BLYP, Reuss's bound, as under hydrostatic pressure predicts that titanite-type CaSi2O5 [C2/c] has a bulk modulus B of 149 GPa. When it is measured, the bulk modulus is 178.2 GPa (single crystal, single-crystal X-ray diffraction to 5.9 GPa).
PBE0 predicts that CdI2-type titanium dichloride [No. 164] has a theoretical Eg of 3.46 eV.
RPBE gives ilmenite-type cobalt(II) titanate (remark: the highest polar mode's) a long-wavelength transverse optical (TO) phonon frequency of 621 1/cm.
SCAN predicts that δ′-Al3Li [No. 221] has an isotropic shear modulus of 48.5 GPa, a Young's modulus (isotropic average) of 118 GPa, an isotropic Poisson ratio ν of 0.221, a C11 of 149 GPa, a C12 of 31.5 GPa and a C13 of 31.5 GPa.
HSE06 hybrid DFT gives beta-yttrium trifluoride a theoretical Eg of 10.05 eV.
LAK gives Co3YB2 [No. 191] a unit-cell parameter a of 5.115 Å and a unit cell dimension c of 2.992 Å. Measurements on it find a = 5.042 Å (298 K).
r2SCAN meta-GGA gives cassiterite (stannic oxide) an isotropic shear modulus of 98.2 GPa, a Young's modulus (isotropic average) of 254 GPa, a C11 of 252 GPa, a C12 of 173 GPa, a C13 of 151 GPa and a C33 of 437 GPa. In the lab, it shows a shear modulus of 101.8 GPa (cassiterite (rutile structure), 298 K, isotropic average), a Young's modulus of 262 GPa (single crystal, Voigt-Reuss-Hill average of ultrasonic elastic constants), a C11 of 261.7 GPa (cassiterite (rutile structure), 298 K), a C12 of 177.2 GPa (cassiterite (rutile structure), 298 K), a C13 of 155.5 GPa (single crystal) and a C33 of 449.6 GPa (single crystal).
HSE06+D3 predicts that chalcocyanite (copper(II) sulfate) (remark: of the electrons alone, at long wavelengths) has a refractive index n of 1.73 and a birefringence Δn of 0.0204. Experimentally, it has a refractive index of 1.733 (at 589 nm, 298 K).
revPBE+D3 predicts that Ti2GeC MAX phase [No. 194] has a cell volume per atom of 12.7 Å3/atom.
HSE06 hybrid DFT predicts that rock-salt RbH [Fm-3m] has a theoretical Eg of 3.91 eV. As measured, it has a band gap of 4.91 eV (powder, optical transmission).
HSE06+D3 gives tetragonal cesium superoxide a theoretical direct band gap of 1.94 eV.
vdW-DF-cx predicts that tetragonal sodium tetrahydroborate [No. 137] has an isotropic shear modulus of 11.7 GPa, a Young's modulus (isotropic average) of 29.5 GPa and an isotropic Poisson ratio ν of 0.257.
B3LYP gives MgO [Fm-3m] a bulk modulus B of 162 GPa. Experimentally, it has a bulk modulus of 160 GPa (NaCl-type cubic, powder, 300 K, synchrotron XRD in diamond-anvil cell).
HSEsol gives sodium metaborate [No. 167] a cell volume per atom of 10.6 Å3/atom. Measurements on it find a volume of 11.08 Å³/atom (diffraction).
evGW0 predicts that M'-YTaO4 [P2/c] (on the r2SCAN structure) has a theoretical direct band gap of 7.02 eV. In the lab, YTaO4 (C2/c) shows a band gap of 5.0 eV (transmittance).
r2SCAN meta-GGA predicts that SbF3 [Ama2] has a unit-cell parameter a of 7.216 Å, a lattice constant b of 7.429 Å and a unit cell dimension c of 4.885 Å. Experimentally, SbF3 (Ama2) has a = 7.26, b = 7.46, c = 4.95 Å (diffraction, on the paper's own axes).